Calculated properties

We ran rev-vdW-DF2 on zinc-blende manganese monosulfide and found that its lattice constant a is 5.432 Å. Experimentally, it has a = 5.61 Å (β (red), zinc blende).

We ran PBE+D3 on D019 yttrium trialuminide and found that its lattice constant a is 6.183 Å and its lattice constant c is 4.579 Å. Experiment gives it a = 6.276, c = 4.582 Å (Ni3Sn type, single crystal, X-ray diffraction).

We ran rev-vdW-DF2 on claudetite (As2O3) (P21/c) and found that its lattice constant a is 4.545 Å, its lattice constant b is 12.940 Å, its lattice constant c is 6.788 Å and its cell angle β is 127.15 degrees. In the lab, it shows a = 4.546, b = 13.001 Å (X-ray diffraction, on the paper's own axes).

We ran r2SCAN0 on monoclinic Bi2Hg3S2Cl8 (#12) and found that its lattice constant a is 13.051 Å, its lattice constant b is 7.485 Å, its lattice constant c is 9.357 Å and its cell angle β is 116.66 degrees. Experimentally, it has a = 12.938, b = 7.383, c = 9.261 Å (on the paper's own axes).